In3Sb2 (space group P-3m1, #164)
functional: HSE03
atomic volume: 31.0 Å³/atom

SrCu2O2 (space group I41/amd, #141), +1.6% uniaxial strain along [110]
functional: r²SCAN
atomic volume: 14.7 Å³/atom

AgScSe2 (space group R-3m, #166)
functional: LDA
atomic volume: 24.7 Å³/atom

InGaAlVAs4 (space group Pm, #6), +0.8% uniaxial strain along [100]
functional: HSE06
atomic volume: 24.6 Å³/atom

hexagonal zirconium(II) oxide
functional: PBEsol
atomic volume: 12.6 Å³/atom
experiment: ZrO (Fm-3m): volume = 12.33 Å³/atom (diffraction)

Sn3Si5 (space group R3m)
functional: HSE06
atomic volume: 25.1 Å³/atom

Cd5Ag (space group P-6m2, #187)
functional: r²SCAN
atomic volume: 20.4 Å³/atom

La2ZnGe (space group Fm-3m, #225)
functional: mBEEF
atomic volume: 25.9 Å³/atom

beta-tungsten diphosphide, +2% biaxial strain in the (100) plane
functional: PBEsol
atomic volume: 14.9 Å³/atom
experiment: unstrained WP2 (Cmc21): volume = 14.64 Å³/atom (diffraction)

Bi5SbAs3Se3 (space group Cm, #8)
functional: MACE-MPA-0 (machine-learned potential)
remark: doubtful: it relaxed to a cell whose proportions differ from the given one's by over 8%
atomic volume: 28.7 Å³/atom

cubic dimagnesium silicide
functional: LAK
atomic volume: 21.0 Å³/atom
experiment: volume = 21.22 Å³/atom (diffraction)

Ba4Te3O (space group Pm-3m, #221)
functional: PET-OMAD-S (machine-learned potential)
atomic volume: 38.2 Å³/atom

BaCaBiH (space group P-6m2, #187)
functional: B1WC
atomic volume: 28.3 Å³/atom

Cd2PbS2Te (space group P3m1, #156)
functional: PBEsol+D3
atomic volume: 30.8 Å³/atom

BeCd4Te5 (space group I-4, #82), at 2 GPa
functional: r2SCAN+D3(BJ)
atomic volume: 30.4 Å³/atom

Ba2InAlO5 (space group Imma, #74)
functional: r²SCAN
atomic volume: 15.3 Å³/atom
experiment: Ba2InAlO5 (P63/mmc): volume = 15.78 Å³/atom (diffraction)